Task: estimate the r2SCAN result for cubic Al4AsP3 [P-43m, No. 215].
Answer: cell volume per atom 21 Å³/atom

Task: estimate the PET-MAD-S 1.6 (machine-learned potential) result for löllingite-type ruthenium diarsenide.
Answer: cell volume per atom 17 Å³/atom
In the lab, it shows a volume of 16.61 Å³/atom (diffraction).

Q: What does WC give for chalcopyrite copper gallium diselenide?
A: The cell volume per atom is 22 Å³/atom.
In experiments on it, the volume is 21.76 Å³/atom (293 K, diffraction).

Q: What does PET-OMat-S (machine-learned potential) give for rock-salt cesium hydride?
A: The cell volume per atom is 33 Å³/atom.
When it is measured, the volume is 32.40 Å³/atom (diffraction).

Task: estimate the LDA result for rhombohedral dicalcium nitride (Ca2N) [R-3m, No. 166].
Answer: cell volume per atom 23 Å³/atom
In experiments on it, the volume is 24.02 Å³/atom (298 K, diffraction).

Task: estimate the PBEsol result for tetragonal Ba2SrCaZr4O12 [I4/mmm, No. 139].
Answer: cell volume per atom 14 Å³/atom

Task: estimate the PBE result for HfTaN2 [P-6m2].
Answer: cell volume per atom 11 Å³/atom

Q: What does PET-OMat-S+D3(BJ) (machine-learned potential) give for monoclinic InGa2Al3Sb6 [C2, No. 5]?
A: The cell volume per atom is 30 Å³/atom.

Q: What does MACE-MPA-0 (machine-learned potential) give for tetragonal HfCoNiSi2 [I-4m2, No. 119]?
A: The cell volume per atom is 14 Å³/atom.

Task: estimate the PBEsol result for orthorhombic cadmium stannate.
Answer: cell volume per atom 13 Å³/atom
In the lab, Cd2SnO4 (Pbam) shows a volume of 12.51 Å³/atom (diffraction).

Q: What does SCAN give for zinc-blende scandium nitride [F-43m, No. 216]?
A: The cell volume per atom is 15 Å³/atom.
Experimentally, ScN (Fm-3m) has a volume of 11.39 Å³/atom (diffraction).

Q: What does rev-vdW-DF2 give for monoclinic In2TeSe [Cm, No. 8]?
A: The cell volume per atom is 33 Å³/atom.

Task: estimate the PBEsol result for Ca3ZnF8 [Pm-3m].
Answer: cell volume per atom 13 Å³/atom

Q: What does SevenNet-l3i5 (machine-learned potential) give for InGaSb2 [P3m1]?
A: The cell volume per atom is 33 Å³/atom.

Task: estimate the MACE-MPA-0 (machine-learned potential) result for Mg2CdO3 [Immm].
Answer: cell volume per atom 11 Å³/atom

Task: estimate the BLYP result for cubic CsRbSb2O6 [Fm-3m, No. 225].
Answer: cell volume per atom 15 Å³/atom